Formula  Space group  Functional  Modulus of rigidity [GPa]  Young's modulus [GPa]  expt.
ThSi2  P6/mmm, hexagonal  r2SCAN  51  133  -
Lu17Al6VO36  P1, triclinic  r2SCAN  80  209  -
Bi7NbSi8O28  P1  r2SCAN  46  118  -
Cd3In2Se6  R3  r2SCAN+rVV10  14  37  -
Ti2CN  R-3m, rhombohedral  r2SCAN  208  501  Ti2CN (alloy, Fm-3m): Young's modulus = 430 GPa (sound velocity)
rhombohedral BaTiO3  R3m, rhombohedral  r2SCAN  52  137  BaTiO3 (P4mm): shear modulus = 38 GPa (ceramic, 298 K, about 99% dense, ultrasonic), Young's modulus = 110 GPa
CsAs3O8  C2/c, monoclinic  r2SCAN  30  78  -
BiAl2S4  P4/nnc, tetragonal  r2SCAN+rVV10  23  55  -
ScWN2  P-1  r2SCAN+rVV10  189  469  -
CaRh3Ga2  P6/mmm  r2SCAN  66  172  -
La2Pd6Zn  P-3m1  r2SCAN  33  91  -
Mn5Si3-type Zr5Si3  P63/mcm  PBEsol  89  219  Young's modulus = 220 GPa
CuHg2GaSe4  I-42m, tetragonal  r2SCAN+rVV10  19  51  -
Mg3CdSe4  Pm-3m, cubic  r2SCAN+rVV10  44  108  -
Hg8Cd7PdO16  C2/m  PBEsol  15  40  -
GaZr6N4  Cmcm, orthorhombic  r2SCAN  106  269  -
Nb25S48  Cm, monoclinic  r2SCAN+rVV10  38  93  -
Mg3In2Se6  R-3m, rhombohedral  r2SCAN+rVV10  20  51  -
BaSc2Bi2O  P4/mmm, tetragonal  r2SCAN  35  86  -
Hf4FeBi2  I4/mcm, tetragonal  r2SCAN  51  128  -
CdSiSb2  I-42d  r2SCAN+rVV10  26  67  -
NbMoSi4  P2  r2SCAN  159  377  -
CsPrZnTe3  Cmcm  r2SCAN  9  23  -
Ni3B  Pnma  LDA  94  253  -
Ru7B3  P6_3mc, hexagonal  LDA  118  317  -
Zr5TaSi4  P4/m, tetragonal  r2SCAN  103  251  -
La2SnTe  I4_1/amd, tetragonal  r2SCAN+rVV10  30  76  -
Na2ICl  R-3m, rhombohedral  r2SCAN  13  31  -
tetragonal Tl2Ba2CuO6  -  r2SCAN  41  106  -
BaMn2V2O8  I4_1/acd, tetragonal  r2SCAN+U  40  105  -
hcp Os  -  r2SCAN  280  691  shear modulus = 275.2 GPa (single crystal, Hill average of measured single-crystal constants), Young's modulus = 675.2 GPa (single crystal, Hill average of measured single-crystal constants)
Ba4Rh  Cmce, orthorhombic  r2SCAN  6  15  -